Calculated properties

compound & space group & system & method & remark & result & experimental value \\
\hline
titanite-type CaGe2O5 & C2/c, No. 15 & -2% strain applied along the [010] axis & r²SCAN & - & maximum first-shell bond length around germanium 1.945 Å; average transverse strain 0.602 % & - \\
tetragonal Al1 Ga1 Ge2 Ta8 & P422, No. 89 & biaxial ε_∥ = +1.2%, (001) plane & r²SCAN & - & lattice strain perpendicular to the (001) planes -0.827 % & - \\
tetragonal C1 Co2 Fe1 Sc1 & P4/mmm, No. 123 & - & r²SCAN & doubtful & mean atomic volume 11 Å^3/atom & - \\
orthorhombic Cu1 In2 Li1 Se2 Te2 & Fmm2, No. 42 & - & r²SCAN & - & mean atomic volume 28 Å^3/atom & - \\
monoclinic Ge2 S5 Sb1 Sc1 & Cm, No. 8 & - & GGA-PBEsol & - & highest phonon frequency at q = 0 for the cell used in the calculation 288.5 cm⁻¹ & - \\
orthorhombic Se5 Sn1 Zn4 & Imm2, No. 44 & - & r²SCAN+SOC & doubtful: it includes the strain energy of another functional's geometry & ΔE_f -0.7 eV per atom & - \\
monoclinic ordered Ba0.5Ca0.5N2 & C2, No. 5 & - & r²SCAN & - & mean atomic volume 16 Å^3/atom & - \\
rhombohedral Bi1 Hf2 Na1 O6 & R3, No. 146 & +2% strain applied along the [11-20] axis & r²SCAN & - & ε_s 33 & - \\
tetragonal Co1 P1 & I41md, No. 109 & - & GGA-PBEsol & - & mean atomic volume 11 Å^3/atom & Co1 P1 (Pnma): volume 11.66 Å³/atom (diffraction) \\
orthorhombic Ag3 Nb1 S2 Te2 & Cmm2, No. 35 & - & GGA-PBEsol & - & bulk modulus 28 GPa & - \\
monoclinic Br3 Ga1 K1 & C2/m, No. 12 & - & GGA-PBEsol & - & theoretical band gap 3.0 eV & - \\
GeTe & R-3m & - & LDA & - & mean atomic volume 27 Å^3/atom & GeTe (Fm-3m): volume 26.81 Å³/atom (diffraction) \\
rhombohedral Co2 Pd1 Sn4 & R-3m, No. 166 & - & MACE-MPA-0 (machine-learned potential) & - & bulk modulus 99 GPa & - \\
rhombohedral O2 Sc1 Ta1 & R3m, No. 160 & - & HSE & - & DOS within ~0.2 eV of E_F 0.233 states/eV per atom; mean Fermi velocity ⟨v_F⟩ 3.720 10⁵ m/s & - \\
trigonal Al3 Ga1 In2 Sb6 & P31m, No. 157 & - & GGA-PBEsol & - & wavenumber of the lowest-lying optical phonon at the Brillouin zone centre (negative if imaginary) 36.79 cm⁻¹ & - \\
hexagonal Cs1 Sc1 Te2 & P63/mmc, No. 194 & - & AK13 & - & one-third of the trace of the high-frequency dielectric tensor 6.155; mean long-wavelength refractive index 2.481 & - \\
NaAlS2 & R-3m & - & GGA-PBEsol & - & mean atomic volume 18 Å^3/atom & - \\
Ru2IrAg & Pmmm & - & HSE & - & DOS within ~0.2 eV of E_F 0.773 states/eV per atom; mean Fermi velocity ⟨v_F⟩ 5.161 10⁵ m/s & - \\
orthorhombic Ge1 Mg2 O4 & Cmc21, No. 36 & 5 GPa & PBEsol+D3(BJ) & - & mean atomic volume 9 Å^3/atom & Ge1 Mg2 O4 (Fd-3m) at ambient pressure: volume 10.01 Å³/atom (diffraction) \\
Ca2N2S & C2/c & +1.6% uniaxial strain along [010] & HSE & doubtful & theoretical band gap 0.2 eV & - \\
rhombohedral S1 Sb1 Zr2 & R3m, No. 160 & - & GGA-PBEsol & - & bulk modulus 125 GPa & - \\
cubic Co1 Nb3 & Pm-3n, No. 223 & - & MACE-MPA-0 (machine-learned potential) & - & mean atomic volume 16 Å^3/atom & - \\
monoclinic Li1 Na3 O4 Sr2 & Cm, No. 8 & - & r²SCAN & - & one-third of the trace of the high-frequency dielectric tensor 3.111; mean long-wavelength refractive index 1.764 & - \\
tetragonal In1 Rh2 Zn1 & P4/mmm, No. 123 & biaxial ε_∥ = -2%, (110) plane & GGA-PBEsol & - & wavenumber of the lowest-lying optical phonon at the Brillouin zone centre (negative if imaginary) 127.3 cm⁻¹ & - \\
CsMgAgS2 & Cmme & +3% biaxial strain in the (010) plane, other dimensions held & HISS+SOC & - & wavenumber of the lowest-lying optical phonon at the Brillouin zone centre (negative if imaginary) 14.32 cm⁻¹ & - \\
delafossite AgAlO2 & R-3m & -1.5% uniaxial strain along [1-100] & PET-OMAD-S (machine-learned potential) & - & mean atomic volume 11 Å^3/atom & unstrained AgAlO2 (P63/mmc): volume 11.09 Å³/atom (diffraction) \\
orthorhombic Se2 Zr1 & Pbca, No. 61 & - & evGW@r²SCAN & - & theoretical band gap 1.4 eV & Se2 Zr1 (1T, P-3m1): band gap 1.1 eV \\
Rb2NaInF6 & I4/m & +3.6% biaxial strain in the (110) plane, other dimensions held & BLYP+D3(BJ) & doubtful & elastic strain energy 11.67 meV per atom; mean in-plane stress σ_∥ (positive = tensile) 2.876 GPa & - \\
monoclinic B6 Cr3 Mo2 W1 & C2, No. 5 & - & GGA-PBEsol & - & θ_D from elastic constants 764.1 K & - \\
monoclinic In1 N1 Y2 & C2/m, No. 12 & - & SOGGA & - & theoretical band gap 0.0 eV & - \\
orthorhombic N4 O2 Ti3 Zr1 & Amm2, No. 38 & - & MACE-MPA-0 (machine-learned potential) & - & transverse elastic wave velocity in the polycrystal 3.143 km/s; θ_D from elastic constants 425.5 K & - \\
tetragonal Ga1 Ni1 Pt2 & P4/mmm, No. 123 & shear strain of +2.25% between the [001] and [100] directions & HSE & - & theoretical band gap 0.0 eV & - \\